Simulation summary

## defect chalcopyrite CdGa2Se4 [I-4], +2% biaxial (110) strain at constant perpendicular cell length
PBEsol results
hole mass (harmonic mean over directions): 0.290 m_e
energy relative to the unstrained cell: 4.830 meV/atom
mean in-plane stress, positive in tension: 1.647 GPa

## AlGaInP3 [P3m1]
r2SCAN results
hole mass (harmonic mean over directions): 0.285 m_e

## Pb2SiO4 [I4/mmm]
r2SCAN results
hole mass (harmonic mean over directions): 0.866 m_e

## O7SiTiY2 [Cm]
r2SCAN results
remark: doubtful
hole mass (harmonic mean over directions): 3.924 m_e

## SnZn5S3Se3 [P3m1]
PBE results
hole mass (harmonic mean over directions): 0.486 m_e

## GeN4Si2 [Pm], (001)-plane biaxial strain: +3%
GFN1-xTB (tight binding) results
hole mass (harmonic mean over directions): 2.071 m_e
energy relative to the unstrained cell: 19.45 meV/atom
mean in-plane stress, positive in tension: 8.582 GPa

## BAl3N4 [P3m1]
r2SCAN results
hole mass (harmonic mean over directions): 0.736 m_e

## Mg3SSeTe [P3m1], +1% uniaxial strain along [11-20], other dimensions held
PBE results
hole mass (harmonic mean over directions): 0.482 m_e
energy relative to the unstrained cell: 0.567 meV/atom
uniaxial stress, positive in tension: 0.671 GPa

## ordered NaCl0.75Br0.25 [I4/mmm]
WC results
hole mass (harmonic mean over directions): 1.293 m_e

## AlGa2N3 [Cc], uniaxial [100] strain of -1%
TASK results
hole mass (harmonic mean over directions): 0.579 m_e

## c-HfO2
LDA results
hole mass (harmonic mean over directions): 0.705 m_e

## GaO3Sc [R3c], uniaxial [11-20] strain of +1.6%
PBE results
remark: doubtful
hole mass (harmonic mean over directions): 2.034 m_e

## O2Ti-II [Pbcn], uniaxial [001] strain of +0.8%
PBEsol results
hole mass (harmonic mean over directions): 1.427 m_e
energy relative to the unstrained cell: 0.480 meV/atom
uniaxial stress, positive in tension: 2.108 GPa
experiment: unstrained O2Ti (anatase, I41/amd): hole mass 0.8 m_e (298 K)

## HfSnS4 [P3m1], +2.25% shear strain between [1-100] and [11-20]
r2SCAN+D3(BJ) results
remark: doubtful
hole mass (harmonic mean over directions): 0.419 m_e

## ordered Ge0.5Si0.5O2 [P321]
PBEsol results
remark: doubtful
hole mass (harmonic mean over directions): 2.146 m_e

## HNaNb2O6 [R3]
AM05 results
hole mass (harmonic mean over directions): 2.080 m_e

## CaHfO6Sc2 [R32]
PBE results
hole mass (harmonic mean over directions): 0.781 m_e

## AlAs2B3N2 [Cm]
r2SCAN results
hole mass (harmonic mean over directions): 0.342 m_e

## CCu2N2 [I4/mmm]
PBEsol results
remark: doubtful: the gap is so narrow that the bands may be inverted
hole mass (harmonic mean over directions): 0.816 m_e

## B2Se3 [R-3c]
GLLB-SC results
hole mass (harmonic mean over directions): 0.456 m_e

## Sb3ScSe4Te2 [R3m], uniaxial [0001] strain of +2%
PBE+D3(BJ) results
hole mass (harmonic mean over directions): 0.152 m_e

## AlF3 [R-3c], lattice parameters set to RhF3 values
revPBE results
remark: doubtful
hole mass (harmonic mean over directions): 2.819 m_e

## Al2GaIn3Se4Te2, sheet
PBEsol results
hole mass (harmonic mean over directions): 0.265 m_e

## 3C-CSi, (001)-plane biaxial strain: +1.5%
r2SCAN results
hole mass (harmonic mean over directions): 0.494 m_e
energy relative to the unstrained cell: 5.909 meV/atom
mean in-plane stress, positive in tension: 6.546 GPa
experiment: unstrained CSi (3C, F-43m): hole mass 0.45 m_e

## AlInS3 [Cm], -3% strain along [010], no Poisson relaxation
LDA results
hole mass (harmonic mean over directions): 0.555 m_e

## 2H-S2W
rev-vdW-DF2 results
hole mass (harmonic mean over directions): 0.685 m_e
experiment: S2W (single layer, P63/mmc): hole mass 0.4 m_e (monolayer, film, 110 K, ARPES)

## O5STi [Pnma], +3% [100]/[001] shear strain
r2SCAN+D3(BJ) results
remark: doubtful
hole mass (harmonic mean over directions): 1.620 m_e

## Mg2O4Zr [Imma]
PBEsol results
remark: doubtful
hole mass (harmonic mean over directions): 1.764 m_e

## cubic BaZrO3 [Pm-3m], -3% biaxial strain in the (001) plane
r2SCAN results
remark: doubtful
hole mass (harmonic mean over directions): 1.242 m_e

## Al2CS [R3m]
PBEsol results
hole mass (harmonic mean over directions): 0.490 m_e
shear modulus (Hill average): 60.43 GPa
Young's modulus (Hill average): 149.9 GPa
elastic constant C11: 222.6 GPa
elastic constant C12: 64.54 GPa

## Br2ClInNa2 [P3m1]
PBE results
remark: doubtful
hole mass (harmonic mean over directions): 1.887 m_e

## Y2TaNbO8 [C2], -0.75% uniaxial strain along [001]
r2SCAN results
hole mass (harmonic mean over directions): 1.876 m_e